AgNbO3 [Pm-3m]
functional: GW (G0W0@r2SCAN)
calculated energy gap: 2.7 eV
measured: AgNbO3 (phase not stated): band gap 2.8 eV (approximate)

LiPF₆ [Cmc2₁]
functional: r2SCAN
calculated energy gap: 8.8 eV

LaPt4Pb12 [Im-3]
functional: LDA
calculated energy gap: 0.0 eV

Be₂As₂O₇ [P3̄1m]
functional: HSE06
calculated energy gap: 3.6 eV

diamond cubic Si [Fd3̄m]
functional: HSE06
calculated energy gap: 1.1 eV
measured: band gap 1.12 eV (adamantine, 300 K)

Na₃AuF₄ [P3̄m1]
functional: DD-RSH-CAM with spin-orbit coupling
calculated energy gap: 5.5 eV

Rb₂Au₂P₂Se₆ [C2/m]
functional: HSE06
calculated energy gap: 1.8 eV
measured: band gap 1.95 eV (powder, 295 K, diffuse reflectance absorption edge)

Ba₂Rh₉Zn₂In₆ [R3̄m], spin-paired calculation
functional: r2SCAN
calculated energy gap: 0.0 eV

IrCuSi [Pnma]
functional: r2SCAN
calculated energy gap: 0.0 eV

Li₃Ni₂RuO₆ [C2/m]
functional: HSE06
calculated energy gap: 2.0 eV

Bi₂SiO₅ [Cmc2₁]
functional: HSE06
calculated energy gap: 4.0 eV

KW3Se3 [P63/m]
functional: HSE06
calculated energy gap: 0.0 eV

NaYSiSe₄ [P2₁], start: r²SCAN
functional: GW (G0W0@r2SCAN)
calculated energy gap: 3.8 eV

K₂MnO₂ [Immm]
functional: HSE06
calculated energy gap: 3.0 eV

IrTe₂Cl [P2₁/c]
functional: HSE06
calculated energy gap: 1.6 eV

Y4Ge2BrCl3 [R3m]
functional: HSEsol
calculated energy gap: 0.4 eV

ZnCN₂ [P6₃/mmc]
functional: r2SCAN+D4
calculated energy gap: 2.2 eV
measured: ZnCN2 (I-42d): band gap 4.32 eV (indirect gap)

Os₄Be₂Si₃ [Cmmm]
functional: r2SCAN
calculated energy gap: 0.0 eV

D022-TiGa₃
functional: PBE
calculated energy gap: 0.0 eV
measured: band gap 0 eV (tetragonal, a metal, no gap)

KNbO₂ [P6₃/mmc]
functional: HSE06
calculated energy gap: 1.9 eV

LiNbO₃ [Cm]
functional: HSE06
calculated energy gap: 3.5 eV
measured: LiNbO3 (R3c): optical gap 3.81 eV (powder, direct allowed Tauc fit, UV-Visible Tauc plot)

LiRaI3 [Pm-3m]
functional: HSE06
calculated energy gap: 3.3 eV

monoclinic ZnSiO₃ pyroxene
functional: DD-r2SCANH with spin-orbit coupling
calculated energy gap: 7.4 eV

Sr2MgGe2O7 [P-421m]
functional: GW (G0W0@r2SCAN)
calculated energy gap: 6.7 eV